Computed values

Within PBE+D3(BJ), a two-dimensional crystal of GaCBr is found to have an enthalpy of formation of 0.00 eV/atom.

Within DFT-PBE, a two-dimensional crystal of ZrSeTe (parallel-stacked bilayer, Te on top of Se) (remark: doubtful: the smearing may have much effect on the result) is found to have a valence band maximum below the vacuum level of 5.27 eV.

Within DFT-PBE, monoclinic Al8Ni3Co (C2/m) (remark: doubtful: it includes the strain energy of another functional's geometry) is found to have an enthalpy of formation of -0.39 eV/atom.

Within DFT-PBE, AlInN2 (Cm) is found to have a V/N of 13.1 Å³ per atom.

Within hybrid DFT (HSE06), NaLiNb2O6 (R3) (1 + 1 superlattice) is found to have a calculated bandgap of 4.68 eV.

Within DFT-PBEsol, rhombohedral PbCaCl4 (R-3m) (SL with (m, n) = (1, 1)) is found to have a mean high-frequency relative permittivity of 4.028, a long-wavelength refractive index n_∞ averaged over polarisation directions of 2.007 and a refractive index difference n_e − n_o of 0.000.

A two-dimensional crystal of TaSe2 (bilayer, 180° twist, Se on top of Ta) was studied in SCAN, where its density of states N(E) averaged over approximately E_F ± 0.2 eV equals 0.774 states/eV per atom.

Mg2LiAu (R-3m) (4 + 4 superlattice) was studied in DFT-PBEsol, where its enthalpy of formation equals -0.37 eV/atom.

A two-dimensional crystal of MoTe2 (two monolayers stacked with a 180° twist, tellurium above tellurium) was studied in rev-vdW-DF2, where its lattice parameter along the a axis equals 3.544 Å, its mean NN distance equals 2.736 Å, its z_max − z_min of the atomic positions equals 11.43 Å and its centre-to-centre interlayer spacing equals 7.798 Å.

omeiite (OsAs2) (Pnnm) was studied in DFT-PBEsol, where its V/N equals 16.9 Å³ per atom. Experiment gives OsAs2 (Pnnm) a volume of 16.82 Å³/atom (diffraction).

Within DFT (LDA), orthorhombic Ni2CoFeB4 (Pmm2) (SL with (m, n) = (2, 2)) is found to have a density of states N(E) averaged over approximately E_F ± 0.4 eV of 0.500 states/eV per atom, a spin polarisation near the Fermi level of -5.55 % and a largest atomic spin magnetic moment of 0.625 Bohr magnetons.

monoclinic SnZrSe4 (C2/m) was studied in r2SCAN+D3(BJ), where its enthalpy of formation equals -0.95 eV/atom.

Within DFT-PBEsol, hexagonal PtNi3FeY (P-6m2) is found to have an enthalpy of formation of -0.33 eV/atom.

Within hybrid DFT (HSE06), a two-dimensional crystal of Bi2Te3 is found to have an EA of 4.21 eV.

Within GW (G0W0@PBE), hexagonal MoWSe2S2 (P-6m2) (SL with (m, n) = (2, 2)) (remark: doubtful) is found to have a calculated bandgap of 1.23 eV. Experimentally, MoWSe2S2 (alloy, P63/mmc) has an optical gap of 1.74 eV (nanostructure, UV-Vis absorbance).

Within LDA (VWN), monoclinic Mn2S2TeSe (Pm) (SL with (m, n) = (1, 1)) is found to have a density of states N(E) averaged over approximately E_F ± 0.4 eV of 0.578 states/eV per atom, a spin polarisation near the Fermi level of -23.79 % and a largest atomic spin magnetic moment of 2.591 Bohr magnetons.